{"compound": "Ir₂CoRuSi₈", "space_group": "Cmmm", "method": "revPBE", "remark": "doubtful: it includes the strain energy of another functional's geometry", "mixing energy relative to RuCo₃Si₈ and RuIr₃Si₈ in the Cmmm structure [meV/atom]": 7.321}
{"compound": "ZnSiN2", "space_group": "R3m", "method": "PET-MAD-S 1.6+D3(BJ) (machine-learned potential)", "compression modulus [GPa]": 192}
{"compound": "GaInNAs (112̄0) surface", "space_group": "P3m1", "system": "7.5 Å thick layer", "method": "RPBE+D3", "IP [eV]": 4.97}
{"compound": "GaSc3N4", "space_group": "P-43m", "system": "neutral F interstitial, 32-atom cell, from the pure elements", "method": "DFT-PBEsol", "formation energy [eV]": -1.47}
{"compound": "ZnCd₂S₂Se (010) surface", "space_group": "Imm2", "system": "6.2 Å thick layer", "method": "HSE06@PBE", "EA [eV]": 3.91}
{"compound": "InSc₂Y₃N₆", "space_group": "P3m1", "system": "Zr atom occupying a Sc lattice site (site 1 of 2), 1 out of 6", "method": "DFT-PBEsol", "calculated max. energy gap near EF [eV]": 0.344, "calculated electronic gap between occupied and empty levels [eV]": 0.000}
{"compound": "FeB-type TiSi (100) surface", "space_group": "Pnma", "system": "16.3 Å thick layer", "method": "DFT-PBEsol", "average DOS within approximately ±0.2 eV of the Fermi level [states/eV per atom]": 0.520}
{"compound": "Ge₃Si₃N₈", "space_group": "Imm2", "system": "Al atom occupying a Ge lattice site (6-fold site), 1 out of 6", "method": "DFT (LDA)", "remark": "doubtful: it includes the strain energy of another functional's geometry", "substitution energy [eV]": -1.43}
{"compound": "cubic SrTiO3", "space_group": "Pm-3m", "system": "Bi substituting for Sr, 1 in 8", "method": "rSCAN", "remark": "doubtful: it includes the strain energy of another functional's geometry", "substitution energy [eV]": 6.20}
{"compound": "Al₄GaPSb₄ (112̄0) surface", "space_group": "R3m", "system": "8.5 Å thick layer", "method": "DFT-PBEsol", "calculated energy band gap [eV]": 0.69}
{"compound": "paraguanajuatite (Bi₂Se₃)", "system": "freestanding sheet, 1-layer", "method": "r²SCAN+D3(BJ)", "conduction-band effective mass [m₀]": 0.13}
{"compound": "ScCuSi", "space_group": "P31m", "system": "neutral Cu-on-Sc antisite, 27-atom cell", "method": "DFT-PBEsol", "average DOS within approximately ±0.4 eV of the Fermi level [states/eV per atom]": 0.331}
{"compound": "Cr₂WSi₆", "space_group": "C222", "method": "MACE-MPA-0 (machine-learned potential)", "compression modulus [GPa]": 228}
{"compound": "ZnMgO₂ (112̄0) surface", "space_group": "P6̄m2", "system": "5.3 Å thick layer", "method": "DFT-PBE", "IP [eV]": 4.95}
{"compound": "α-cristobalite SiO2", "space_group": "P41212", "system": "(001) surface, 8.8 Å film", "method": "DFT-PBEsol", "surface energy [J m⁻²]": 2.30, "lab value": "SiO2 (amorphous): mean surface energy 0.259 J/m² (296 K, surface in air, HF solution calorimetry)"}
{"compound": "TiHf₂S₆", "space_group": "C2/m", "system": "freestanding sheet, 1-layer", "method": "r²SCAN+D3(BJ)", "calculated direct band gap [eV]": 0.904}
{"compound": "MnLi₂N₂", "space_group": "P3̄m1", "system": "C atom occupying a N lattice site, 6.25% C doping", "method": "DFT-HSE06", "calculated max. energy gap near EF [eV]": 1.117, "calculated electronic gap between occupied and empty levels [eV]": 0.337, "total magnetization of the cell [μB]": 23, "largest atomic spin magnetic moment [μB]": 3.170}
{"compound": "Zn3CdS4", "space_group": "P-43m", "method": "DFT-PBEsol", "atomic volume [Å3/atom]": 20.9}
{"compound": "trigonal Te", "space_group": "P3121", "system": "(0001) surface, 9.9 Å film", "method": "DFT (LDA)", "surface energy [J m⁻²]": 0.55}
{"compound": "Sn3SSe5", "space_group": "R3", "system": "sheet, 2 layers", "method": "HSE06@PBE", "remark": "doubtful", "IP [eV]": 6.57}
{"compound": "Ge2Si3", "space_group": "Imm2", "system": "neutral Si vacancy (site 1 of 6), 30-atom cell, Ge-rich", "method": "MACE-MPA-0 (machine-learned potential)", "formation energy [eV]": 2.81}
{"compound": "SnZrSe₄", "space_group": "C2/m", "system": "neutral vacant Zr site, 36 atoms per supercell", "method": "PBE+D3(BJ)", "mean outward displacement of first-shell atoms from the defect site [Å]": -0.134, "displacement d_max of the most displaced host atom [Å]": 0.498}
{"compound": "ZnAu₃ (111) surface", "space_group": "Pm3̄m", "system": "7.0 Å thick layer", "method": "DFT-PBEsol", "remark": "doubtful: the k-mesh, or the interpolation on it, may be too coarse", "average DOS within approximately ±0.2 eV of the Fermi level [states/eV per atom]": 0.343}
{"compound": "ThCr2Si2-type Ru₂BaAs₂", "method": "DFT-PBEsol", "a [Å]": 4.148, "c-axis length [Å]": 12.11, "density [g cm⁻³]": 7.801, "⟨dNN⟩ [Å]": 2.618, "shortest interatomic contact [Å]": 2.413, "lab value": "a = 4.152, c = 12.25 Å (ThCr2Si2-type tetragonal, 300 K, powder XRD)"}